rhombohedral GeTe, (11-20) surface, slab thickness = 12.5 Å / HSE06@PBE / IP: 4.8 eV
wurtzite InP [P63mc], (10-10) surface, 10.9 Å film / LDA / electron affinity χ: 4.2 eV [measured: InP (F-43m): electron affinity = 4.38 eV (p-type)]
lithium niobite (LiNbO2), (11-20) surface, slab thickness = 5.7 Å / GGA-PBE / IP: 2.9 eV
V2RuCoGe2 [Pmn2_1, #31], (100) surface, slab thickness = 3.8 Å / GGA-PBEsol / work function Φ: 4.6 eV
Ti3CoPd2Ge3 [Amm2] / GGA-PBE / atomic volume: 15 Å3/atom
Ge2SSe [Pmc2_1, #26], freestanding sheet, 2 ML / LDA / IP: 4.7 eV [measured: Ge2SSe (alloy, Pnma): ionisation energy = 5.6 eV (XPS)]
NbMoS2Se2 [P3m1, #156], chlorine atom occupying a selenium lattice site (ClSe) (next to 3 Mo), 1 in every 8 substituted / GFN1-xTB (tight binding) (remark: doubtful: the average over energy may be far from the value at the Fermi level itself, and can even change the other way) / electronic DOS in a window of about ±0.4 eV centered on the Fermi energy: 0.514 states/eV per atom
Hf3ZrS8 [P2/m], sheet, 1 layer / rev-vdW-DF2 / IP: 6.6 eV
CuInSe2 [P-4m2] / LDA / incompressibility: 69 GPa [measured: CuInSe2 (I-42d): bulk modulus = 72 GPa (X-ray diffraction in a diamond anvil cell)]
Zr3Al [Pm-3m, #221] / r²SCAN / electronic DOS in a window of about ±0.2 eV centered on the Fermi energy: 0.698 states/eV per atom / ⟨v_F⟩: 3.340 10⁵ m/s
MgCd2Zn3O6 [P31m] / r²SCAN+D4 / θ_D from the mean sound velocity: 333.2 K
NaBiF6 [Fm-3m, #225], (001) surface, slab thickness = 4.3 Å / r²SCAN (remark: doubtful) / min. internuclear distance: 1.982 Å